DFT results

According to DFT-HSE06, K2S3Si [P-1, no. 2] has a calculated band gap of 4.0 eV. At the DD-r2SCANH with spin-orbit coupling level, NaNb3O8 [Ibam] shows a calculated band gap of 4.2 eV. At the GW (G0W0 from r2SCAN) level, calcite-type AlBO3 [R-3c, no. 167] (start: r²SCAN) shows a calculated band gap of 9.5 eV. According to HSEsol, CaCd8Se4Te12Zn7 [P1, no. 1] has a calculated band gap of 1.7 eV. According to DFT-r2SCAN, Ca2TiO4 [I4/mmm] has a calculated band gap of 2.3 eV. According to HSE06 with spin-orbit coupling, BiSe2 [C2/m, no. 12] has a calculated band gap of 0.7 eV. As measured, BaBrF (P4/nmm) has a band gap of 8.3 eV (excitation spectrum threshold). According to DFT-HSE06, PbFCl-type BaBrF has a calculated band gap of 6.1 eV. According to r2SCANh, Ba8Bi8Ca7La8O48Zn [C2/m, no. 12] has a calculated band gap of 3.4 eV. At the DFT-HSE06 level, Ca6FNSn2 [Fm-3m, no. 225] shows a calculated band gap of 0.6 eV. As measured, MgTa2O6 (P42/mnm) has an optical gap of 4.28 eV (at an unstated temperature, from the absorption edge in transmission, on a single crystal). According to an optimally tuned hybrid with spin-orbit coupling, MgTa2O6 [P42/mnm] has a calculated band gap of 5.1 eV. According to DFT-r2SCAN, Ag8In3 [P21/m, no. 11] has a calculated band gap of 0.0 eV. At the HSE06+D3 level, CdZn2Te2Se [Cc] shows a calculated band gap of 2.0 eV. According to an optimally tuned hybrid with spin-orbit coupling, Mg2ZnTe3 [Cc] has a calculated band gap of 3.3 eV. At the DFT-HSE06 level, N6S5 [C2/c, no. 15] shows a calculated band gap of 3.1 eV. At the r2SCANh level, Ag3PTe4 [Pmn21, no. 31] shows a calculated band gap of 0.7 eV. At the DFT-HSE06 level, HoMnO4 [I41/amd, no. 141] (remark: 4f levels left out) shows a calculated band gap of 3.1 eV. According to DFT-r2SCAN, Ag5Pd3 [R-3m, no. 166] has a calculated band gap of 0.0 eV. When In2Se3 (phase not stated) is measured, the band gap is 1.3 eV. According to DFT-HSE06, In2Se3 [P-3m1, no. 164] has a calculated band gap of 0.6 eV. According to DFT-HSE06, AgCuGaInTe4 [I-4, no. 82] has a calculated band gap of 1.1 eV. According to DFT-HSE06, CuS3Sb [R-3, no. 148] has a calculated band gap of 1.2 eV. At the DFT-HSE06 level, Cr7Nd8O24Y [P-1, no. 2] (remark: 4f levels left out) shows a calculated band gap of 4.2 eV. At the r2SCANh level, Ba8Bi8Ca7CdLa8O48 [C2/m, no. 12] shows a calculated band gap of 3.4 eV. At the r2SCANh level, Ag3Ge4La12LiS28 [P3, no. 143] shows a calculated band gap of 2.9 eV. At the r2SCANh level, ordered ZnGe0.9375Si0.0625As0.5P1.5 [P1, no. 1] shows a calculated band gap of 1.9 eV.